First-principles data

Formula & Space group & System & Theory & Remark & Result & measured \\
\hline
Y₂Sc₂AlN₅ & R3m, no. 160 & - & PET-OMAD-S+D3(BJ) (machine-learned potential) & - & Hill-averaged shear modulus GH 135.8 GPa; Young's modulus (Voigt–Reuss–Hill average) 330.9 GPa; elastic constant C11 372.7 GPa; elastic constant C12 117.2 GPa; elastic constant C13 93.78 GPa; elastic constant C33 407.5 GPa & - \\
PtN₂O₂ & R3̄m, no. 166 & - & BEEF-vdW & - & Hill-averaged shear modulus GH 21.47 GPa; Young's modulus (Voigt–Reuss–Hill average) 53.83 GPa; elastic constant C11 174.1 GPa; elastic constant C12 41.19 GPa; elastic constant C13 6.79 GPa & - \\
LuIrF6 & R-3 & - & GGA-PBEsol & - & Hill-averaged shear modulus GH 16.73 GPa; Young's modulus (Voigt–Reuss–Hill average) 32.37 GPa; elastic constant C11 29.96 GPa; elastic constant C12 -14.53 GPa; elastic constant C13 11.09 GPa & - \\
Li7O2Cl3 & I4/mmm & - & PET-OMat-S (machine-learned potential) & - & Hill-averaged shear modulus GH 27.84 GPa; Young's modulus (Voigt–Reuss–Hill average) 68.98 GPa; elastic constant C11 84.00 GPa; elastic constant C12 19.74 GPa; elastic constant C13 29.64 GPa; elastic constant C33 70.14 GPa & - \\
AlPS₄ & I4̄, no. 82 & - & PET-OMAD-S+D3(BJ) (machine-learned potential) & - & Hill-averaged shear modulus GH 16.70 GPa; Young's modulus (Voigt–Reuss–Hill average) 42.02 GPa; elastic constant C11 51.60 GPa; elastic constant C12 3.46 GPa; elastic constant C13 31.17 GPa; elastic constant C33 47.62 GPa & - \\
LaPt2Al2 & I4/mmm & - & MACE-MPA-0 (machine-learned potential) & - & Hill-averaged shear modulus GH 25.01 GPa; Young's modulus (Voigt–Reuss–Hill average) 69.35 GPa; elastic constant C11 127.5 GPa; elastic constant C12 77.17 GPa; elastic constant C13 95.35 GPa; elastic constant C33 129.0 GPa & - \\
Au₃AgCu₂ & P4/mmm, no. 123 & - & MACE-MPA-0 (machine-learned potential) & - & Hill-averaged shear modulus GH 30.15 GPa; Young's modulus (Voigt–Reuss–Hill average) 83.46 GPa; elastic constant C11 150.1 GPa; elastic constant C12 95.83 GPa; elastic constant C13 113.1 GPa; elastic constant C33 135.9 GPa & - \\
β-TeO₃ & - & at 2 GPa & r²SCAN & - & Hill-averaged shear modulus GH 120.0 GPa; Young's modulus (Voigt–Reuss–Hill average) 272.0 GPa; elastic constant C11 245.2 GPa; elastic constant C12 -13.44 GPa; elastic constant C13 102.5 GPa; elastic constant C33 317.2 GPa & - \\
MgZn2WN4 & I-42m & - & GGA-PBEsol & - & Hill-averaged shear modulus GH 62.52 GPa; Young's modulus (Voigt–Reuss–Hill average) 164.8 GPa; elastic constant C11 215.2 GPa; elastic constant C12 121.1 GPa; elastic constant C13 123.5 GPa & - \\
Se₄O₉ & R3̄, no. 148 & - & rVV10 & - & Hill-averaged shear modulus GH 18.48 GPa; Young's modulus (Voigt–Reuss–Hill average) 47.79 GPa; elastic constant C11 95.97 GPa; elastic constant C12 27.69 GPa; elastic constant C13 15.28 GPa; elastic constant C33 54.55 GPa & - \\
LaIrSi & P4/nmm, no. 129 & - & GGA-PBEsol & - & Hill-averaged shear modulus GH 49.44 GPa; Young's modulus (Voigt–Reuss–Hill average) 122.3 GPa; elastic constant C11 209.6 GPa; elastic constant C12 88.47 GPa; elastic constant C13 42.26 GPa; elastic constant C33 66.81 GPa & - \\
CsRbLi4Br6 & C2/m & - & PET-MAD-S 1.6 (machine-learned potential) & - & Hill-averaged shear modulus GH 8.84 GPa; Young's modulus (Voigt–Reuss–Hill average) 23.20 GPa; νH 0.312; longitudinal acoustic velocity (polycrystalline average) 3.029 km s⁻¹; speed of sound (shear waves, polycrystal) 1.583 km s⁻¹; θD from the mean sound velocity 172.7 K & - \\
BeZnS₂ & Cm, no. 8 & - & PET-MAD-S 1.6+D3(BJ) (machine-learned potential) & - & Hill-averaged shear modulus GH 49.02 GPa; Young's modulus (Voigt–Reuss–Hill average) 123.5 GPa; highest Γ-point phonon frequency of the simulation cell 584.0 cm^-1; νH 0.260; longitudinal acoustic velocity (polycrystalline average) 6.599 km s⁻¹; speed of sound (shear waves, polycrystal) 3.760 km s⁻¹ & - \\
Hf₄TaNbC₆ & C2/m, no. 12 & - & PET-OMat-S (machine-learned potential) & - & Hill-averaged shear modulus GH 179.8 GPa; Young's modulus (Voigt–Reuss–Hill average) 435.1 GPa; νH 0.210; longitudinal acoustic velocity (polycrystalline average) 6.351 km s⁻¹; speed of sound (shear waves, polycrystal) 3.847 km s⁻¹; θD from the mean sound velocity 551.8 K & - \\
BeCN₂ & I4̄m2, no. 119 & - & optB86b-vdW & - & Hill-averaged shear modulus GH 35.02 GPa; Young's modulus (Voigt–Reuss–Hill average) 95.90 GPa; elastic constant C11 212.5 GPa; elastic constant C12 6.70 GPa; elastic constant C13 82.19 GPa & - \\
Ti₄AsN₂S & P6̄m2, no. 187 & - & MACE-MPA-0 (machine-learned potential) & - & Hill-averaged shear modulus GH 109.9 GPa; Young's modulus (Voigt–Reuss–Hill average) 278.9 GPa; elastic constant C11 326.3 GPa; elastic constant C12 125.7 GPa; elastic constant C13 152.5 GPa; elastic constant C33 299.0 GPa & - \\
TiPtSi & P6̄2m, no. 189 & - & PET-MAD-S 1.6 (machine-learned potential) & - & Hill-averaged shear modulus GH 75.07 GPa; Young's modulus (Voigt–Reuss–Hill average) 198.2 GPa; energy relative to the F4̄3m phase 24.73 meV/atom; νH 0.320; longitudinal acoustic velocity (polycrystalline average) 5.302 km s⁻¹; speed of sound (shear waves, polycrystal) 2.728 km s⁻¹ & - \\
AgIrS2 & R-3m & - & PET-OMat-S (machine-learned potential) & - & Hill-averaged shear modulus GH 22.73 GPa; Young's modulus (Voigt–Reuss–Hill average) 63.23 GPa; elastic constant C11 142.7 GPa; elastic constant C12 56.59 GPa; elastic constant C13 67.09 GPa; elastic constant C33 222.1 GPa & - \\
RuPtP & F-43m & - & PET-OMAD-S (machine-learned potential) & - & Hill-averaged shear modulus GH 77.23 GPa; Young's modulus (Voigt–Reuss–Hill average) 209.7 GPa; elastic constant C11 475.4 GPa; elastic constant C12 129.9 GPa; elastic constant C44 41.96 GPa; νH 0.357 & - \\
Mg₄SSe₂Te & C2/m, no. 12 & - & PET-OMAD-S (machine-learned potential) & - & Hill-averaged shear modulus GH 38.19 GPa; Young's modulus (Voigt–Reuss–Hill average) 94.10 GPa; νH 0.232; longitudinal acoustic velocity (polycrystalline average) 5.152 km s⁻¹; speed of sound (shear waves, polycrystal) 3.044 km s⁻¹; θD from the mean sound velocity 364.6 K & - \\
ZnScGaSe₂STe & P1, no. 1 & - & MACE-MPA-0+D3(BJ) (machine-learned potential) & - & Hill-averaged shear modulus GH 13.69 GPa; Young's modulus (Voigt–Reuss–Hill average) 36.35 GPa; highest Γ-point phonon frequency of the simulation cell 335.7 cm^-1; ΔE_mix vs. P1 ZnScGaSe₃Te and P1 ZnScGaS₃Te -1.735 meV/atom; νH 0.328; longitudinal acoustic velocity (polycrystalline average) 3.441 km s⁻¹ & - \\
Ba₂TaNO₃ & Cmcm, no. 63 & - & SevenNet-0 (machine-learned potential) & - & Hill-averaged shear modulus GH 48.58 GPa; Young's modulus (Voigt–Reuss–Hill average) 123.1 GPa; νH 0.267; longitudinal acoustic velocity (polycrystalline average) 4.567 km s⁻¹; speed of sound (shear waves, polycrystal) 2.575 km s⁻¹; θD from the mean sound velocity 333.3 K & - \\
Ba₂GaSbO₆ & Fm3̄m, no. 225 & - & GGA-PBEsol & - & Hill-averaged shear modulus GH 89.34 GPa; Young's modulus (Voigt–Reuss–Hill average) 224.3 GPa; elastic constant C11 234.3 GPa; elastic constant C12 112.2 GPa; elastic constant C44 115.3 GPa & - \\
AuAlS2 & P63/mmc & - & PET-OMat-S (machine-learned potential) & - & Hill-averaged shear modulus GH 17.68 GPa; Young's modulus (Voigt–Reuss–Hill average) 49.24 GPa; elastic constant C11 97.89 GPa; elastic constant C12 37.09 GPa; elastic constant C13 49.53 GPa; elastic constant C33 305.8 GPa & - \\
SrSnS₂ & R3̄m, no. 166 & - & PET-OMat-S (machine-learned potential) & - & Hill-averaged shear modulus GH 28.78 GPa; Young's modulus (Voigt–Reuss–Hill average) 72.53 GPa; elastic constant C11 84.69 GPa; elastic constant C12 27.45 GPa; elastic constant C13 37.64 GPa; elastic constant C33 78.86 GPa & - \\
SrLuO₄ & Cm, no. 8 & - & MACE-MPA-0 (machine-learned potential) & - & Hill-averaged shear modulus GH 26.90 GPa; Young's modulus (Voigt–Reuss–Hill average) 71.69 GPa; νH 0.333; longitudinal acoustic velocity (polycrystalline average) 4.172 km s⁻¹; speed of sound (shear waves, polycrystal) 2.089 km s⁻¹; θD from the mean sound velocity 285.0 K & - \\
Ba2FeLi & R3m & - & PET-OMat-S (machine-learned potential) & not the ground state & Hill-averaged shear modulus GH 6.04 GPa; Young's modulus (Voigt–Reuss–Hill average) 15.89 GPa; elastic constant C11 28.90 GPa; elastic constant C12 10.69 GPa; elastic constant C13 8.39 GPa; elastic constant C33 18.88 GPa & - \\
ScAgAl & P6̄m2, no. 187 & - & MACE-MPA-0 (machine-learned potential) & - & Hill-averaged shear modulus GH 42.86 GPa; Young's modulus (Voigt–Reuss–Hill average) 107.4 GPa; elastic constant C11 160.0 GPa; elastic constant C12 60.10 GPa; elastic constant C13 36.96 GPa; elastic constant C33 93.97 GPa & - \\
Ti₃VC₂Sb₂ & P3m1, no. 156 & - & PET-OMAD-S (machine-learned potential) & - & Hill-averaged shear modulus GH 80.65 GPa; Young's modulus (Voigt–Reuss–Hill average) 205.2 GPa; elastic constant C11 241.3 GPa; elastic constant C12 107.3 GPa; elastic constant C13 98.40 GPa; elastic constant C33 260.0 GPa & - \\
KNaNb₂O₆ & R3m, no. 160 & - & SevenNet-l3i5 (machine-learned potential) & - & Hill-averaged shear modulus GH 21.99 GPa; Young's modulus (Voigt–Reuss–Hill average) 62.10 GPa; elastic constant C11 201.2 GPa; elastic constant C12 92.64 GPa; elastic constant C13 71.33 GPa; elastic constant C33 188.1 GPa & K0.5Na0.5NbO3 (alloy, Amm2): Young's modulus = 102 GPa (298 K, poled ceramic, constant field); KNaNb2O6 (alloy, Amm2): shear modulus = 45.47 GPa (98% dense, resonant ultrasound spectroscopy) \\
Li₂Sr₂PAs & P6̄m2, no. 187 & - & MACE-MPA-0 (machine-learned potential) & - & Hill-averaged shear modulus GH 30.75 GPa; Young's modulus (Voigt–Reuss–Hill average) 74.72 GPa; elastic constant C11 94.13 GPa; elastic constant C12 25.40 GPa; elastic constant C13 24.10 GPa; elastic constant C33 64.28 GPa & - \\
CaIrAs & P6̄m2, no. 187 & - & SevenNet-l3i5 (machine-learned potential) & - & Hill-averaged shear modulus GH 18.66 GPa; Young's modulus (Voigt–Reuss–Hill average) 51.58 GPa; elastic constant C11 178.5 GPa; elastic constant C12 153.0 GPa; elastic constant C13 51.21 GPa; elastic constant C33 44.65 GPa & - \\